Calculated properties

monoclinic palladium aluminum antimonide Pd8Al2Sb in #12, (100) surface plane, 19.8 Å film / r2SCAN+SOC / work function φ: 4.55 eV
TaRuRhGa in I-4m2, (100) surface, 6.2 Å film / AM05 (remark: doubtful: it includes the strain energy of another functional's geometry) / surface energy per unit area: 2.75 J/m2
tetragonal Hf-Ru-Ir compound Hf4Ru3Ir in #139 / PET-OMAD-S (machine-learned potential) / stiffness matrix element C44: 84.34 GPa / Poisson's ratio (Hill): 0.323 / speed of sound (longitudinal, polycrystalline): 4.505 km/s / polycrystalline transverse sound velocity: 2.305 km/s / θ_D^el: 301.1 K
trigonal Hf2ZrSiC4 in #156, (11-20) surface plane, 5.2 Å film / DFT-HSE06 / surface energy per unit area: 1.88 J/m2
rhombohedral HgGeO3 in #167 / DFT (LDA) (remark: doubtful: it includes the strain energy of another functional's geometry) / formation energy from the elements: -1.31 eV per atom
rhombohedral GeS in #160, (11-20) surface plane, 5.6 Å film / HSE06@PBE / IP: 4.85 eV; vs observed: GeS (orthorhombic (GeS-type, Pnma)): ionisation energy = 5.7 eV (photoemission)
orthorhombic Cr-Co compound Cr5Co in #65 / DFT-PBEsol (remark: doubtful) / formation energy from the elements: 0.07 eV per atom
orthorhombic calcium indium oxide CaIn2O4 in #63, neutral Ca vacancy defect (Vac_Ca), 28-atom cell / DFT-PBEsol / M_tot per cell: 2 Bohr magnetons / largest local magnetic moment (spin contribution): 0.521 Bohr magnetons
hexagonal ordered Ga0.75Al0.25Se in #186, neutral Al vacancy defect (Vac_Al), 48-atom cell, from the pure elements / optB88-vdW (remark: doubtful: it includes the strain energy of another functional's geometry) / ΔE_f: 3.19 eV
monoclinic WTi2SiC4 in #6, neutral W vacancy defect (Vac_W) (site 2 of 2), 32-atom cell, from the pure elements / r2SCAN+SOC (remark: doubtful: it includes the strain energy of another functional's geometry) / ΔE_f: 3.20 eV
rhombohedral ordered Hf0.25Zr0.75SeH2 in #160 / PET-OMAD-S (machine-learned potential) / stiffness matrix element C44: 76.39 GPa / max. Γ phonon freq. (computed cell): 1407 1/cm / mixing energy relative to HfSeH2 and ZrSeH2 in the R3m structure: 0.004 meV atom⁻¹ / Poisson's ratio (Hill): 0.214 / speed of sound (longitudinal, polycrystalline): 6.075 km/s / polycrystalline transverse sound velocity: 3.664 km/s
Ca-Mg-Sn compound CaMg5Sn6, (010)-cut slab, about 14 Å thick ({110} on the underlying tetragonal axes), with Li for the outermost Mg / WC / calculated band gap: 0.00 eV